Simulation summary

We ran r²SCAN on Pd3Ag8 [C2/m] and found that its calculated band gap is 0.00 eV.

When NpRu2Si2 [I4/mmm] is calculated with r²SCAN, the depth of absorption at 30.4 nm by TDDFT is 21.8 nm, the depth of absorption at 58.4 nm by TDDFT is 11.1 nm, the reflectance at 30.4 nm by TDDFT is 0.96 % and the reflectance at 58.4 nm by TDDFT is 10.2 %.

In the lab, DyGa3 (Pm-3m) shows a volume of 19.48 Å³/atom (diffraction). When DyGa3 [R-3m] is calculated with r²SCAN, the volume is 18.9 Å³ per atom.

When ZrSnSe4 [P-3m1] is calculated with rev-vdW-DF2, the formation energy is -0.85 eV per atom.

When the In2GeTe4(1 0 1) surface [I-4] is calculated with r²SCAN+rVV10 (remark: may be polar), the surface energy is 0.35 J/m².

When ScSbS3 [Pnma] (temperature: 300) is calculated with r²SCAN+rVV10, the lattice thermal conductivity in its best direction at 300 K by the Boltzmann equation in r2SCAN is 5.31 W/(m K), the mean lattice thermal conductivity with one isotope of each element at 300 K by the Boltzmann equation in r2SCAN is 2.67 W/(m K), the share of the heat-carrying phonons' scattering that is by four-phonon collisions at 300 K by the Boltzmann equation in r2SCAN is 9.8 %, the free path beyond which half of the heat is carried at 300 K by the Boltzmann equation in r2SCAN is 13.9 nm, the lattice thermal conductivity along a at 300 K by the Boltzmann equation in r2SCAN is 1.52 W/(m K) and the lattice thermal conductivity along b at 300 K by the Boltzmann equation in r2SCAN is 5.31 W/(m K).

We ran r²SCAN+D4 on molybdenum sulfide selenide [P-3m1] and found that its density is 5.83 g/cm³ and its energy above competing phases is 16 meV/atom.

When Cu2InAlSeS3 [P1] is calculated with r²SCAN, the magnetic moment is 0.00 μB per atom.

We ran r²SCAN on the Mn4RuGa5(2 1 0) surface [P4/m] and found that its surface energy is 1.49 J/m².

When tetragonal Sr2CaWO6 is calculated with r²SCAN, the density is 5.94 g/cm³, the energy above competing phases is 17 meV/atom and the cohesive energy is 6.11 eV/atom.

When the Sr2CuGa3(1 1 0) surface [Fmmm] is calculated with r²SCAN, the surface energy is 0.81 J/m².

When Na5Co3F12 [P-62m] is calculated with r²SCAN+U (remark: the magnetic order is undecided), the magnetic moment is 0.50 μB per atom.

We ran phonons at Γ and the response to a field (r²SCAN+rVV10) on ZrGeTe4 [Cmc21] (temperature: 600, bands: hse06, carriers: holes, doping: 19) and found that its static permittivity, as AMSET was given it is 16.7 and its polar phonon's effective energy is 15 meV.

When Ga2TeS2 [I41md] is calculated with an independent-particle absorption spectrum (r²SCAN, shifted to HSE06's gap), the calculated height of the onset of absorption above the band gap is 0.15 eV, the birefringence at 589 nm is 0.009 and the refractive index at 589 nm is 2.61.

When CuPN2 [I-42d] is calculated with PBEsol, with HSE06's band energies, the weighted electron mobility, the mobility times the density-of-states mass to the power 3/2 is 170 cm²/(V s), the weighted hole mobility, the mobility times the density-of-states mass to the power 3/2 is 220 cm²/(V s), the hole mobility in the basal plane, where the crystal is tetragonal, trigonal or hexagonal is 17 cm²/(V s), the electron mobility along c, where the crystal is tetragonal, trigonal or hexagonal is 620 cm²/(V s) and the ambipolar mobility is 29.4 cm²/(V s).

We ran r²SCAN+rVV10 on InSn2Te3 [P-3m1] and found that its bulk modulus is 47 GPa.

We ran r²SCAN on Ni3PtGa4 [R3] and found that its root-mean-square Fermi velocity is 4.06 10⁵ m/s, its plasma frequency along a is 3.08 eV, its plasma frequency along b is 3.08 eV and its plasma frequency along c is 3.14 eV.

We ran r²SCAN+U with the gap of HSE06, with independent particles on Ni2V4O9 [Cc] and found that its film's extinction coefficient k at 365 nm is 0.17 and its film's refractive index n at 365 nm is 2.18.

When Rh2TeO6 [Pnnm] is calculated with Boltzmann equation in r²SCAN+U, the share of the lattice thermal conductivity that is tunnelling between modes at 300 K by the Boltzmann equation in r2SCAN+U is 1.00 %, the ratio of the best direction's lattice thermal conductivity to the worst's at 300 K by the Boltzmann equation in r2SCAN+U is 1.49, the lattice thermal conductivity in its worst direction at 300 K by the Boltzmann equation in r2SCAN+U is 27.79 W/(m K), the mean width of the phonons, as a share of their frequency, at 300 K by the Boltzmann equation in r2SCAN+U is 0.70 % and the mean lattice thermal conductivity in r2SCAN+U at 300 K is 34.09 W/(m K).

When CsAgZrTe3 [Cmc21] is calculated with r²SCAN+rVV10, the formation energy is -0.95 eV per atom.

When the double perovskite Ba2NiMoO6(1 1 0) surface is calculated with r²SCAN+U, the surface energy is 1.02 J/m².

When the (01-12) surface of Fe5Ge [P-3m1] is calculated with r²SCAN, the surface energy is 2.06 J/m².

When CuGePS [Pca21] is calculated with r²SCANh, the calculated least direct gap is 1.52 eV, the calculated band gap with spin-orbit coupling is 1.23 eV, the density is 4.42 g/cm³ and the energy above competing phases is 6 meV/atom.

When La3ZnCrS7 [P63] is calculated with r²SCAN (remark: without scattering by spins), the lattice thermal conductivity along a at 300 K by the Boltzmann equation in r2SCAN is 1.47 W/(m K), the lattice thermal conductivity along b at 300 K by the Boltzmann equation in r2SCAN is 1.47 W/(m K), the lattice thermal conductivity along c at 300 K by the Boltzmann equation in r2SCAN is 3.19 W/(m K), the mean lattice thermal conductivity with one isotope of each element at 300 K by the Boltzmann equation in r2SCAN is 2.07 W/(m K) and the lattice thermal conductivity in its best direction at 300 K by the Boltzmann equation in r2SCAN is 3.19 W/(m K).